- ZrPtNiSi2 [I-4m2]: MACE-MPA-0 (machine-learned potential) bulk modulus 178 GPa
- GaAlBAs3 [P63mc]: PBE+D3(BJ) density 5.152 g/cm³, mean distance to the nearest neighbour 2.303 Å, lattice constant a 3.516 Å, lattice constant c 20.00 Å, mean distance from the As site to its 3 nearest neighbours 2.363 Å
- YSc2AlN4 [Cmme]: DFT (PBEsol) volume 11 Å³ per atom
- Y3Sc3InN7 [R3m]: DFT (PBE) volume 13 Å³ per atom
- Li3PSeS3 [Ama2]: LAK (remark: doubtful) hole mass (harmonic mean over directions) 1.388 m_e
- HfZr2WF12 [R-3m], +0.75% uniaxial strain along [1-100]: optB88-vdW density of states within about 0.4 eV of the Fermi level 0.513 states/eV per atom
- BVO4 [I-4], pressure: 6 GPa: r2SCAN meta-GGA (remark: doubtful) electron effective mass 2.70 electron masses
- MgZnO2 [R-3m], -1.5% biaxial strain parallel to (0001): rigid-ion Morse (force field) energy relative to the unstrained cell 4.940 meV/atom, mean in-plane stress, positive in tension -5.872 GPa
- SnIn2GeO6 [R3]: HSE06@PBE calculated band gap 2.2 eV
- Ge2SSe [R-3m], pressure: 4 GPa: PET-OMAD-S (machine-learned potential) lowest optical phonon at the zone centre (negative if imaginary) -37.47 cm⁻¹
- NiSi [Pnma], using the PdSi cell parameters: r2SCAN meta-GGA density of states within about 0.2 eV of the Fermi level 0.350 states/eV per atom
- MnPb3Se2Te2 [Pm]: DFT (PBEsol) (remark: not the ground state) volume 30 Å³ per atom
- PtPdSi2 [P21/m], -3% biaxial strain in the (010) plane: rev-vdW-DF2 density of states within about 0.2 eV of the Fermi level 0.208 states/eV per atom
- GaN, uniaxially strained by +0.5% along [11-20]: GW (G0W0@PBE) calculated band gap 3.0 eV; vs experimental value: unstrained GaN (wurtzite, P63mc): band gap 3.51 eV (2 K)
- Mn2SeTe [P-6m2], +1.6% (0001) biaxial strain, out-of-plane dimension fixed: r2SCAN meta-GGA calculated smallest direct gap 1.257 eV; vs experimental value: Mn2SeTe (alloy, P63mc): band gap 2.7 eV (film, UV-visible optical transmission)
- ZrCoP [F-43m]: DFT (PBE) (remark: without LO-TO splitting) highest zone-center phonon 289 cm⁻¹
- WCo2Al [Fm-3m], spins antiparallel between neighbouring (111) planes: DFT-LDA (remark: doubtful: it includes the strain energy of another functional's geometry) energy relative to the ferromagnetic start 18.43 meV per Co atom
- L12 Fe3Pt: DFT (PBE) (remark: doubtful: it includes the strain energy of another functional's geometry) formation energy 0.0 eV per atom
- TaMo3S8 [Pmm2]: GFN1-xTB (tight binding) (remark: doubtful: it relaxed to a cell whose proportions differ from the given one's by over 8%) volume 17 Å³ per atom
- NiAgAl3 [P3m1]: DFT (PBE) volume 16 Å³ per atom
- CSi3 [P3m1], uniaxially strained by +2.4% along [0001]: DFT (PBEsol) density of states within about 0.2 eV of the Fermi level 0.277 states/eV per atom, mean Fermi velocity 6.357 10⁵ m/s, uniaxial stress, positive in tension 5.296 GPa
- ScVGe4 [F222], -0.5% biaxial strain parallel to (010): DFT (PBE) density of states within about 0.2 eV of the Fermi level 0.441 states/eV per atom, energy relative to the unstrained cell 0.876 meV/atom, mean in-plane stress, positive in tension -1.489 GPa
- PbSe, sheet, +0.5% uniaxial strain in its plane, at right angles to a shortest lattice vector: r2SCAN meta-GGA electron effective mass 0.14 electron masses
- Mg2SnSiO6 [R3], uniaxially strained by -3% along [0001]: DFT (PBEsol) volume 10 Å³ per atom